[HSE06 hybrid DFT] trigonal ordered Cs1.5Na0.5Br (space group No. 164): theoretical band gap Eg = 0.0 eV
[r²SCAN+U] cubic TlFe2O4 (space group No. 227): theoretical band gap Eg = 0.0 eV
[HSE06 hybrid DFT] Cu2BeI4 (space group I-4): theoretical band gap Eg = 3.8 eV
[r2SCAN meta-GGA] tetragonal Ca3GdSi8 (space group No. 115): theoretical band gap Eg = 0.0 eV
[r2SCAN meta-GGA] CuCdPS4 (space group P-42c): theoretical band gap Eg = 2.1 eV
[DD-r²SCANH with spin-orbit coupling] tetragonal BeGeN2 (space group No. 92): theoretical band gap Eg = 5.7 eV; vs expt.: BeGeN2 (Pmc21): band gap = 4.9 eV (powder, diffuse reflectance)
[r2SCAN meta-GGA] NaGa2H7 (space group C2/c): theoretical band gap Eg = 5.1 eV
[DFT (PBE)] Heusler Ni2MnSn: theoretical band gap Eg = 0.0 eV
[HSEsol] monoclinic RbBiHf2O6 (space group No. 8): theoretical band gap Eg = 5.1 eV
[HSE06 hybrid DFT] orthorhombic Ta4W3BH (space group No. 38): theoretical band gap Eg = 0.0 eV
[DFT (PBE)] Cr6Be7 (space group R-3m): theoretical band gap Eg = 0.0 eV
[r²SCAN+U] tetragonal Ac2CoMnO6 (space group No. 123): theoretical band gap Eg = 0.0 eV